Calculated properties

LiBPbO4 (I-4) / DFT-PBEsol / calculated band gap 1.4 eV
akimotoite (MgSiO3) (R-3) / rSCAN / calculated band gap 6.9 eV [experiment: MgSiO3 (enstatite, Pbca): band gap 8.8 eV (300 K, normal-incidence specular reflectance)]
6H-SiC, +0.8% biaxial strain in the (11-20) plane / GFN1-xTB (tight binding) / calculated band gap 2.2 eV [experiment: unstrained SiC (6H, P63mc): band gap 3.02 eV (indirect)]
rock-salt BaSe (Fm-3m), +1% biaxial strain in the (001) plane / DFT-PBEsol / calculated band gap 1.8 eV [experiment: unstrained BaSe (NaCl structure, Fm-3m): band gap 3.42 eV (2 K, indirect, X-Gamma)]
cubic KZnF₃ / GW (G0W0@PBE) / calculated band gap 7.2 eV
rock-salt TaC (Fm-3m), at 8 GPa / DFT-r2SCAN / calculated band gap 0.0 eV
NiCu₂ (Immm, No. 71) / DFT (LDA) / calculated band gap 0.0 eV
rutile SnO₂, -1.5% biaxial strain in the (001) plane, other dimensions held / DFT-PBE / calculated band gap 1.1 eV [experiment: unstrained SnO2 (rutile, P42/mnm): band gap 3.5 eV]
Sc₂PC₂ (I4/mmm, No. 139) / DFT-r2SCAN / calculated band gap 0.0 eV
K2PtC2 (P-3m1) / GW (G0W0@LDA) / calculated band gap 1.4 eV
zincblende BP, at 12 GPa / GW (G0W0@PBE) / calculated band gap 1.9 eV [experiment: BP (F-43m) at ambient pressure: band gap 2.0 eV (300 K)]
HfAu2Sn (Fm-3m) / DFT-r2SCAN / calculated band gap 0.0 eV